According to DFT-PBEsol, Hf₃O (R3̄c, #167) has a mean atomic volume of 16.8 Å^3/atom.
According to HSEsol, La₄Mg₃Ga (R3̄m, #166) (uniaxially strained by -1.5% along [11̄00]) has a mean atomic volume of 28.9 Å^3/atom.
According to DFT-HSE06, NbPt (Pmma) (-0.8% uniaxial strain along [001]) has a mean atomic volume of 16.0 Å^3/atom.
Experimentally, TiO2 (I41/amd) has a volume of 11.35 Å³/atom (298 K, diffraction). At the DFT-PBEsol level, anatase titanium dioxide shows a mean atomic volume of 11.3 Å^3/atom.
According to GFN1-xTB (tight binding), Al₃BP₄ (R3m, #160) has a mean atomic volume of 19.2 Å^3/atom.
According to PET-OMAD-S (machine-learned potential), Sc₂InGaN₄ (R3m, #160) has a mean atomic volume of 11.1 Å^3/atom.
At the HSE12s+SOC level, AlGeSb (P3̄m1, #164) shows a mean atomic volume of 27.6 Å^3/atom.
At the r2SCAN+SOC level, Cd₄Cu (I4/mmm, #139) shows a mean atomic volume of 19.2 Å^3/atom.
According to SCAN+rVV10, inverse Heusler Fe₂CoSi ((001) biaxial strain, ε = +1.5%) has a mean atomic volume of 10.7 Å^3/atom.
According to DFT-HSE06, SiSn (Amm2, #38) has a mean atomic volume of 27.1 Å^3/atom.
According to PET-OMat-S (machine-learned potential), MoNiAl (Imma, #74) has a mean atomic volume of 13.2 Å^3/atom.
At the DFT-HSE06 level, LiTiRhGe (F4̄3m, #216) shows a mean atomic volume of 13.4 Å^3/atom.